Simulation summary

Calculations on PbFeO₄B (space group Pnma) with r2SCAN+U yield a length of lattice vector a of 7.125 Å, a length of lattice vector b of 6.010 Å and a unit-cell parameter c of 8.301 Å. Experiment gives it a = 7.009, b = 5.941, c = 8.334 Å (293 K, diffraction, on the paper's own axes).
With hybrid DFT (HSE06), we obtain for B2 PtSc (space group Pm3̄m) a length of lattice vector a of 3.280 Å. In the lab, it shows a = 3.27 Å (CsCl type).
Calculations on delta-PbCsI₃ (space group Pnma) with vdW-DF3-opt2 yield a length of lattice vector a of 10.389 Å, a length of lattice vector b of 4.787 Å and a unit-cell parameter c of 17.676 Å. In experiments on it, a = 8.864, b = 12.484, c = 8.578 Å (295 K, diffraction, on the paper's own axes).
Calculations on NaBO2 (space group R-3c) with vdW-DF3-opt2 yield a length of lattice vector a of 11.913 Å and a unit-cell parameter c of 6.312 Å. Experimentally, NaBO2 (R-3c) has a = 11.93, c = 6.46 Å.
With r2SCAN+rVV10, we obtain for SrCu2O2 (space group I41/amd) a length of lattice vector a of 5.411 Å and a unit-cell parameter c of 9.798 Å. In experiments on SrCu2O2 (I41/amd), a = 5.469, c = 9.826 Å (powder).
Calculations on thallium bismuth sulfide (TlBiS₂) (space group R3̄m) with hybrid DFT (HSE06) yield a length of lattice vector a of 4.119 Å and a unit-cell parameter c of 22.323 Å. Measurements on it find a = 4.104, c = 21.872 Å (295 K, diffraction).
With revTPSS, we obtain for L12 Pd₃Fe a length of lattice vector a of 3.831 Å. Measurements on it find a = 3.854 Å (AuCu3 type, 296 K, partially ordered, 12% Pd on Fe sites, X-ray powder diffraction).
With DFT (PBEsol), we obtain for niobium bromide (NbBr₅) (space group P1̄) a length of lattice vector a of 6.614 Å, a length of lattice vector b of 7.138 Å, a unit-cell parameter c of 9.644 Å, an α of 108.98 deg, an interaxial angle β of 90.86 deg and a lattice angle γ of 116.08 deg.
With revTPSS, we obtain for cubic GaP a length of lattice vector a of 5.469 Å. In the lab, GaP (F-43m) shows a = 5.45 Å (zincblende, table headed low temperature).
With BLYP, we obtain for stannite-type SnCdCu₂Se₄ a length of lattice vector a of 6.044 Å and a unit-cell parameter c of 11.885 Å. When it is measured, a = 5.81 Å.
With r2SCAN+D4, we obtain for iridium antimonide (IrSb₃) (space group Im3̄) a length of lattice vector a of 9.294 Å. In the lab, it shows a = 9.253 Å (skutterudite, 298 K).
With vdW-DF3-opt2, we obtain for tetragonal Na₃SbS₄ a length of lattice vector a of 7.087 Å and a unit-cell parameter c of 7.238 Å. Experiment gives it a = 7.145, c = 7.277 Å (tetragonal).
With r2SCANh, we obtain for sigma-Ta2Al (space group P42/mnm) a length of lattice vector a of 9.906 Å and a unit-cell parameter c of 5.177 Å. As measured, Ta2Al (P42/mnm) has a = 9.828, c = 5.232 Å (Nb2Al type).
With vdW-DF-cx, we obtain for intermetallic LuNi (space group Pnma) a length of lattice vector a of 6.823 Å, a length of lattice vector b of 4.023 Å and a unit-cell parameter c of 5.254 Å.
Calculations on barium samarium zinc oxide (BaSm₂ZnO₅) (space group Pnma) with hybrid DFT (HSE06) yield a length of lattice vector a of 12.546 Å, a length of lattice vector b of 5.798 Å and a unit-cell parameter c of 7.217 Å. Experiment gives it a = 12.575, b = 5.804, c = 7.198 Å (diffraction, on the paper's own axes).
Calculations on K₂B₄O₇ (space group P1̄) with revTPSS yield a length of lattice vector a of 6.530 Å, a length of lattice vector b of 9.731 Å, a unit-cell parameter c of 10.476 Å, an α of 89.30 deg, an interaxial angle β of 77.40 deg and a lattice angle γ of 78.86 deg.